Compound, Symmetry, Case, Functional, Atomic volume [A^3/atom], experiment
orthorhombic MnCdTe2, "Cmmm, no. 65", -2% biaxial strain in the (100) plane, GGA-PBE, 25.9, -
C, Fd-3m, -, LCBOP (force field), 5.7, volume 5.67 Å³/atom (diffraction)
monoclinic IrTi3Si4, "Pm, no. 6", -1.6% biaxial strain in the (001) plane, GGA-PBEsol, 14.0, -
orthorhombic Sn8AuPd, "C222, no. 21", at 4 GPa, GGA-PBEsol, 23.3, -
hexagonal InCd, "P-6m2, no. 187", -, GGA-PBE, 25.6, -
monoclinic GePb2C3, "C2/m, no. 12", -, GGA-PBE, 18.5, -
Sc4Co7Ge6, Im-3m, -0.8% uniaxial strain along [111], PET-OMAD-S (machine-learned potential), 13.6, -
orthorhombic silica, "Cmce, no. 64", +1% uniaxial strain along [010], BKS (force field), 17.5, unstrained SiO2 (P3221): volume 13.03 Å³/atom (diffraction)